{"formula": "C6H2Br4", "sg": "P21/c", "xc": "DFT (LDA)", "mean electron mass [electron masses]": 1.42}
{"formula": "Ag2HgSiSeTe3", "sg": "P1, triclinic", "xc": "EV93", "mean electron mass [electron masses]": 0.24}
{"formula": "indium gallium zinc oxide", "sg": "R3m, rhombohedral", "case": "(10-10) biaxial strain, ε = +0.5%", "observed": "unstrained InGaZnO4 (R-3m): electron mass 0.2 m_e (Seebeck coefficient against carrier density)", "xc": "DFT-r2SCAN", "mean electron mass [electron masses]": 0.22}
{"formula": "Mg3SSeTe", "sg": "Imm2, orthorhombic", "xc": "BLYP+D3(BJ)", "mean electron mass [electron masses]": 0.23}
{"formula": "Sr4Zr3HfO12", "sg": "P4/mmm", "case": "at 2 GPa", "xc": "DFT-r2SCAN", "mean electron mass [electron masses]": 0.52}
{"formula": "KTlZn2As2", "sg": "P-3m1, trigonal", "case": "in the unit cell of KTlZn2P2", "xc": "r2SCAN-L", "mean electron mass [electron masses]": 0.34}
{"formula": "C6H3F3", "sg": "C2/c", "case": "at 3 GPa", "xc": "HSE06+D3", "mean electron mass [electron masses]": 2.42}
{"formula": "rock-salt CaO", "sg": "Fm-3m", "observed": "CaO (phase not stated): electron mass 0.68 m_e (700 to 800 K, polaron, Hall mobility)", "xc": "DFT-r2SCAN", "mean electron mass [electron masses]": 0.57}
{"formula": "strontium titanium trioxide", "sg": "Amm2, orthorhombic", "case": "in the unit cell of BaTiO3", "observed": "SrTiO3 (Pm-3m): electron mass 1.5 mₑ (a cyclotron mass, at a low temperature, by quantum oscillations, on electron-doped single crystals)", "xc": "DFT-HSE06", "mean electron mass [electron masses]": 0.80}
{"formula": "silver antimony disulfide", "sg": "Pnma, orthorhombic", "case": "(010) biaxial strain, ε = -0.5%", "xc": "DFT-PBEsol", "remark": "doubtful", "mean electron mass [electron masses]": 0.33}
{"formula": "Sr3PbTi2O9", "sg": "P-3m1, trigonal", "xc": "DFT-r2SCAN", "mean electron mass [electron masses]": 0.52}
{"formula": "Ba2TlNbO6", "sg": "R-3, rhombohedral", "case": "-0.8% uniaxial deformation along [0001]", "xc": "DFT-PBEsol", "mean electron mass [electron masses]": 0.37}
{"formula": "calcium ferrite-type CaAl2O4", "sg": "Pnma, orthorhombic", "case": "under 16 GPa pressure", "xc": "EV93", "mean electron mass [electron masses]": 0.88}
{"formula": "Y2LaScS6", "sg": "C2/m, monoclinic", "xc": "DFT-PBEsol", "mean electron mass [electron masses]": 0.50}
{"formula": "Pb3Sb2O8", "sg": "C2/m", "case": "-1.5% biaxial strain in the (001) plane", "xc": "rev-vdW-DF2", "mean electron mass [electron masses]": 0.39}
{"formula": "CdHgZn2Te4", "sg": "Pm, monoclinic", "case": "(001) biaxial strain, ε = -1.2%", "xc": "DFT-r2SCAN", "mean electron mass [electron masses]": 0.08}
{"formula": "C32H22CuN8O4S4", "sg": "P1, triclinic", "case": "under 4 GPa pressure", "xc": "HSE06+D3(BJ)", "remark": "doubtful: the cell isn't fully relaxed", "mean electron mass [electron masses]": 2.42}
{"formula": "Kr", "sg": "P63/mmc", "observed": "Kr (solid, Fm-3m): electron mass 0.5 m_e (from Wannier series of methyl iodide impurity, impurity absorption spectra)", "xc": "r2SCAN+rVV10", "mean electron mass [electron masses]": 0.44}
{"formula": "sulfur(VI) oxide", "sg": "Ama2, orthorhombic", "xc": "LMBJ", "remark": "doubtful", "mean electron mass [electron masses]": 0.95}
{"formula": "Cs2Mg2Zn6As3P3", "sg": "Fmm2", "case": "Fmm2 order with 57% unlike pairs", "xc": "DFT-PBEsol", "remark": "doubtful: the gap is so narrow that the bands may be inverted", "mean electron mass [electron masses]": 0.20}
{"formula": "AlBiO3", "sg": "C2/m, monoclinic", "case": "in the unit cell of ScBiO3", "xc": "mBJ", "mean electron mass [electron masses]": 0.81}
{"formula": "NiGaF5", "sg": "Immm, orthorhombic", "xc": "DFT-PBEsol", "remark": "doubtful", "mean electron mass [electron masses]": 4.09}
{"formula": "In2S3", "sg": "Cc", "xc": "mBEEF", "mean electron mass [electron masses]": 0.28}
{"formula": "C3H9ClSi", "sg": "P2_1/m, monoclinic", "case": "shear strain of +1.8% between the [001] and [010] directions", "xc": "MGGAC", "mean electron mass [electron masses]": 0.55}
{"formula": "MgZn5S3Te3", "sg": "P3m1, trigonal", "xc": "DFT (LDA)", "mean electron mass [electron masses]": 0.11}
{"formula": "Mg2AlSbN4", "sg": "Pmn2_1, orthorhombic", "case": "+1.5% uniaxial deformation along [001]", "xc": "DFT-PBEsol", "mean electron mass [electron masses]": 0.22}
{"formula": "Ba2TlSbO6", "sg": "R-3, rhombohedral", "xc": "DFT-r2SCAN", "mean electron mass [electron masses]": 0.34}
{"formula": "HfTi3Si2C6", "sg": "P3m1, trigonal", "case": "+0.8% uniaxial deformation along [11-20]", "xc": "DFT-r2SCAN", "remark": "doubtful", "mean electron mass [electron masses]": 0.77}
{"formula": "BaTaNO2", "sg": "Imma, orthorhombic", "xc": "DFT-HSE06", "mean electron mass [electron masses]": 0.34}
{"formula": "In3GaSe3S", "sg": "R3m, rhombohedral", "case": "shear strain of +2.4% between the [11-20] and [0001] directions", "xc": "DFT (LDA)", "mean electron mass [electron masses]": 0.08}
{"formula": "CaSF", "sg": "C2/m, monoclinic", "xc": "HSEsol+SOC", "mean electron mass [electron masses]": 0.78}
{"formula": "HfSn4S4Se6", "sg": "P3m1, trigonal", "xc": "rev-vdW-DF2", "mean electron mass [electron masses]": 0.43}